r2SCAN predicts that GaTlCs6Sb4 (space group No. 11) has a bulk modulus of 11 GPa.

r2SCAN+rVV10 predicts that aluminum antimonide (space group No. 55) has a volume of 29.8 Å³ per atom. In experiments on AlSb (F-43m), the volume is 28.86 Å³/atom (diffraction).

r2SCAN predicts that cubic perovskite BaMoO3 (space group Pm-3m) has a mean absorption of a small sphere in water from 700 to 1350 nm of 12.8 μm² per μm³ and a mean absorption of a small sphere in water from 400 to 700 nm of 28.1 μm² per μm³.

r2SCAN gives the (111) facet of VHgO3 (space group No. 2) a surface energy of 0.35 J/m².